{"formula": "orthorhombic CsRbBi₂", "sg": "P2₁2₁2₁", "xc": "r²SCAN", "crystal density [g/cm^3]": 5.38, "energy above the lowest-energy combination of other phases [meV per atom]": 2, "crystal binding energy relative to isolated atoms [eV atom⁻¹]": 2.01}
{"formula": "Cu2SiTe3", "sg": "Cc", "case": "temperature: 300", "xc": "PBEsol", "c-axis lattice thermal conductivity at 300 K (BTE, PBEsol) [W/(m K)]": 7.21}
{"formula": "3R-CuRhO₂", "case": "temperature: 300", "xc": "derived from AMSET without the carriers' screening of phonons (r2SCAN's bands fitted to HSE06's, with spin-orbit coupling), and from the phonons' Boltzmann equation (r2SCAN+U)", "dimensionless figure of merit at 600 K, optimized over hole concentration, with the phonon thermal conductivity scaled from 300 K": 0.070}
{"formula": "orthorhombic barium disulfide", "sg": "Cmce", "xc": "rev-vdW-DF2", "crystal density [g/cm^3]": 3.78, "energy above the lowest-energy combination of other phases [meV per atom]": 66, "observed": "BaS2 (YbS2 type, C2/c): density = 3.84 g/cm³ (single crystal, X-ray density, X-ray diffraction)"}
{"formula": "monoclinic strontium peroxide", "sg": "C2/c", "xc": "r2SCAN+rVV10", "average volume per atom [Å³/atom]": 15, "observed": "SrO2 (I4/mmm): volume = 13.76 Å³/atom (diffraction)"}
{"formula": "orthorhombic Mo₄TcSiB₂", "sg": "Amm2", "xc": "r²SCAN", "E_f [eV atom⁻¹]": -0.3}
{"formula": "Fe2Al3Si", "sg": "Fd-3m", "xc": "r²SCAN", "crystal density [g/cm^3]": 4.75, "energy above the lowest-energy combination of other phases [meV per atom]": 8, "crystal binding energy relative to isolated atoms [eV atom⁻¹]": 4.38, "D(E_F) [per eV per atom]": 0.32}
{"formula": "cubic perovskite BaMoO3", "sg": "Pm-3m", "xc": "r²SCAN", "average volume per atom [Å³/atom]": 13}
{"formula": "hexagonal Ta₄InSnB₄", "sg": "P6̄m2", "xc": "r²SCAN", "K_0 [GPa]": 196}
{"formula": "monoclinic WSb₂", "sg": "C2/m", "xc": "r2SCAN+rVV10", "magnetic moment [μB/atom]": 0.0}
{"formula": "normal spinel Mg2TiO4", "sg": "Fd-3m", "xc": "r2SCAN+U+rVV10", "magnetic moment [μB/atom]": 0.0}
{"formula": "Nb2O3F3", "sg": "Cm", "xc": "r2SCAN+rVV10", "shear elastic modulus [GPa]": 22, "Young modulus [GPa]": 50}
{"formula": "rhombohedral NaAgIn₂Se₄", "sg": "R3̄m", "case": "temperature: 600, bands: hse06, carriers: holes, doping: 19", "xc": "r2SCAN's bands fitted to HSE06's (with spin-orbit coupling)", "bandgap of the input band structure (HSE06 with SOC) [eV]": 0.71}
{"formula": "orthorhombic YWN₃", "sg": "Pna2₁", "xc": "r2SCANh, of the electrons alone, at long wavelengths", "birefringence Δn": 0.217, "RI": 3.161}
{"formula": "BaHfN2", "sg": "P4/nmm", "xc": "HSEsol", "average volume per atom [Å³/atom]": 17}
{"formula": "orthorhombic Re₂RhB(130) slab", "sg": "Cmcm", "xc": "r²SCAN", "specific surface energy [J/m^2]": 2.8}
{"formula": "β-calcium tetraborate", "xc": "r²SCAN", "average volume per atom [Å³/atom]": 8}
{"formula": "Be2PN3", "sg": "Cmc21", "xc": "evGW0", "computed band gap E_g [eV]": 7.4}
{"formula": "trigonal Hf₄C₃F₂", "sg": "P3̄m1", "xc": "r2SCAN+D4", "magnetic moment [μB/atom]": 0.0}
{"formula": "trigonal CrHfAsO₆", "sg": "P3̄1c", "xc": "r2SCAN+U", "E_f [eV atom⁻¹]": -2.5}
{"formula": "orthorhombic ferric arsenate", "sg": "Cmmm", "xc": "r2SCAN+U", "shear elastic modulus [GPa]": 117, "Young modulus [GPa]": 297}
{"formula": "orthorhombic YbTa₂O₆(101) slab", "sg": "Pnma", "xc": "r²SCAN", "specific surface energy [J/m^2]": 1.2}
{"formula": "tetragonal AgAlGe₂P₄", "sg": "I4̄2m", "xc": "HSE06+D3", "E_f [eV atom⁻¹]": -0.1}
{"formula": "orthorhombic ZnBe₂S₃(010) slab", "sg": "Imm2", "xc": "r²SCAN", "specific surface energy [J/m^2]": 0.6}
{"formula": "tetragonal KMg₂Bi₂", "sg": "I4/mmm", "xc": "r2SCAN+rVV10", "plasma frequency for light polarized along a [eV]": 2.13, "ħω_p,b [eV]": 2.13, "c-axis plasma energy ħω_p [eV]": 4.04, "largest principal value of the plasma frequency tensor [eV]": 4.04}
{"formula": "orthorhombic HfSnGeO₆", "sg": "Pna2₁", "xc": "r²SCAN", "K_0 [GPa]": 193}
{"formula": "tetragonal Be₂ZrGeN₄(111) slab", "sg": "I4̄2m", "xc": "r²SCAN", "specific surface energy [J/m^2]": 1.9}
{"formula": "cubic La₃MgO", "sg": "Pm3̄m", "xc": "r2SCAN+rVV10", "magnetic moment [μB/atom]": 0.0}
{"formula": "triclinic ZrWO₅", "sg": "P1̄", "xc": "r2SCANh", "remark": "without LO-TO splitting", "highest-frequency Γ mode without LO–TO splitting [cm-1]": 966}
{"formula": "rhombohedral Ru₄GaGe₃", "sg": "R3", "xc": "r2SCAN+rVV10", "E_f [eV atom⁻¹]": -0.3}
{"formula": "FePtSb5As", "sg": "C2/m", "xc": "r²SCAN", "crystal density [g/cm^3]": 8.21, "energy above the lowest-energy combination of other phases [meV per atom]": 39, "crystal binding energy relative to isolated atoms [eV atom⁻¹]": 3.44, "D(E_F) [per eV per atom]": 0.01}
{"formula": "AuSbS2", "sg": "C2/c", "xc": "HSE06", "computed minimum direct band gap [eV]": 2.09, "bandgap calculated with spin–orbit coupling (SOC) [eV]": 2.00}